Calculated properties

* KCN (space group Cc): DFT-HSE06 calculated least direct gap 6.90 eV
* wurtz-stannite Cu2ZnSiS4: r²SCAN+rVV10 volume 17.7 Å³/atom [experiment: volume 18.26 Å³/atom (296 K, diffraction)]
* Bi2UO6 (space group P-3m1, #164): r²SCAN+rVV10 calculated band gap 1.56 eV
* PdBF7 (space group P21, #4): DFT-r2SCAN density 3.19 g/cm³, energy above competing phases 54 meV/atom, cohesive energy 3.86 eV/atom, states at Fermi level 0.18 per eV per atom
* β-Nb2C: r²SCAN+rVV10 density 7.84 g/cm³, cohesive energy 7.67 eV/atom, states at Fermi level 0.36 per eV per atom [experiment: Nb2C (hexagonal, P63/mmc): cohesive energy 8.1 eV per atom (atomization energy from thermochemical data at 298 K); Nb2C (phase not stated): density 7.8 g/cm³]
* Ba3CuCoVO8 (space group Cm, #8): r²SCAN+U density 5.54 g/cm³, energy above competing phases 74 meV/atom
* KNaO (space group P-43m, #215): DFT-HSE06 volume 17.8 Å³/atom
* Rb2SbBrCl4 (space group P1, #1): G0W0@r²SCAN calculated excess of the least direct gap over the band gap by G0W0, before the exciton 0.21 eV
* MoReB (space group P4/mbm): DFT-r2SCAN bulk modulus 348 GPa
* Rb2Pb2O5 (space group C2/m, #12): r²SCAN+rVV10 volume 17.2 Å³/atom
* Na3LuI6 (space group C2, #5): r²SCAN+rVV10 formation energy -1.47 eV/atom
* ZnAlPSe (space group Pbam, #55): DFT-r2SCAN electronic permittivity by r2SCAN 6.77
* CrB-type YCo (space group Cmcm, #63): DFT-PBE formation energy -0.20 eV/atom
* Sn3Br2Cl4 (space group Amm2): DFT-HSE06 calculated least direct gap 3.47 eV, calculated band gap with spin-orbit coupling 3.30 eV
* CaNi4Sn2 (space group I4/mcm, #140): PBEsol+DMFT at 600 K with a fixed double counting, paramagnetic paramagnet's gap by DMFT 0.0 eV, mass enhancement by DMFT 1.3, electronic heat capacity coefficient γ by DMFT, per formula unit 10.9 mJ/(mol K²), largest instantaneous local moment along one axis by DMFT 0.95 μB, paramagnet's largest lasting local moment along one axis by DMFT 0.1 μB
* BC3 (space group R-3m, #166): r²SCAN+rVV10 formation energy 0.20 eV/atom
* CsAgCoF6 (space group P41): a study of an altermagnet's splitting in HSE06 (with r²SCAN's k-mesh correction) (remark: from a coarse k-mesh) mean altermagnetic splitting in HSE06 0.041 eV
* NiZnB (space group Cmcm, #63): DFT-r2SCAN bulk modulus 165 GPa
* cubic Cs3Sb (space group Fm-3m): DFT-HSE06 calculated band gap 1.49 eV [experiment: band gap 1.6 eV (DO3)]
* Na2CrBr4 (space group C2/m, #12): r²SCAN+rVV10 calculated least direct gap 1.22 eV
* InAlS3 (space group R3c, #161): DFT-r2SCAN formation energy -0.95 eV/atom
* NpZrB4 (space group P6/mmm, #191): DFT-r2SCAN density 9.38 g/cm³, energy above competing phases 6 meV/atom, cohesive energy 6.60 eV/atom, states at Fermi level 0.41 per eV per atom
* BaMn2N2 (space group I4/mmm): DFT-r2SCAN calculated band gap 0.33 eV
* IrPtCu2Zn4 (space group P4/mmm): DFT-r2SCAN formation energy -0.32 eV/atom